{"formula": "Ca2Ir4ZnSi3", "sg": "P-4m2", "xc": "PBEsol", "second-order elastic constant C33 [GPa]": 232.8, "second-order elastic constant C44 [GPa]": 48.57, "Poisson's ratio (Hill)": 0.345, "aggregate compressional wave velocity V_P [km s⁻¹]": 4.887, "aggregate shear-wave velocity V_S [km s⁻¹]": 2.378, "θ_D from the mean sound velocity [K]": 311.4}
{"formula": "KLaI4", "sg": "P4/mmm", "xc": "WC", "direction-averaged hole mass m_h (harmonic mean) [m_0]": 0.674}
{"formula": "CsRbCaH4", "sg": "Cmcm", "xc": "PBEsol", "heat of formation [eV/atom]": -0.36}
{"formula": "NiCu5Sn2", "sg": "Pmm2", "xc": "PBEsol", "mean atomic volume [Å³/atom]": 13.5}
{"formula": "HfSi6C7", "sg": "Imm2", "xc": "HSE06", "heat of formation [eV/atom]": -0.21}
{"formula": "Ag5Cu3", "sg": "P2/m", "xc": "HSE06", "density of states within about 0.2 eV of the Fermi energy [states/eV per atom]": 0.226}
{"formula": "Gd2Cu2In", "sg": "P4/mbm", "experiment": "ordered moment = 7 μB (for Gd, 2 K, saturation magnetisation per Gd)", "xc": "HSE12s", "density of states within about 0.2 eV of the Fermi energy [states/eV per atom]": 0.459, "maximum site-projected spin moment [Bohr magnetons]": 7.294}
{"formula": "Ag7Al", "sg": "Fmmm", "case": "+1.5% shear strain between [010] and [100]", "xc": "GFN1-xTB (tight binding)", "total energy per atom referenced to zero strain [meV atom⁻¹]": 0.447, "shear stress component [GPa]": 0.491}